According to r2SCAN meta-GGA, rock-salt lithium chloride (space group Fm-3m, #225) has a Poisson's ratio (Hill) of 0.229, a vL (polycrystal) of 5.669 km s⁻¹, a S-wave velocity of the polycrystalline material of 3.359 km s⁻¹ and a Debye temperature from elastic wave velocities of 435.1 K. In experiments on it, the Poisson's ratio is 0.245 (298 K), the longitudinal speed of sound is 5.256 km/s (rock salt, 295 K, Hill average of single-crystal constants, ultrasonic pulse), the transverse speed of sound is 3.06 km/s (at 298 K) and the Debye temperature is 429 K (NaCl structure, 0 K, from elastic constants, low-temperature limit).
At the DFT-LDA level, PbSnO2 (space group P4mm) shows an elastic constant C33 of 34.33 GPa, an elastic constant C44 of 24.45 GPa and a Poisson's ratio (Hill) of 0.277.
According to r2SCAN meta-GGA, Hf3Ni2Si3 (space group Cmcm, #63) (biaxially strained by -3% in the (001) plane, cell otherwise fixed) has a calculated band gap of 0.00 eV.
According to GGA-PBEsol, rock-salt titanium monocarbide (space group Fm-3m, #225) has an average volume per atom of 9.9 Å³/atom. Experiment gives it a volume of 10.13 Å³/atom (diffraction).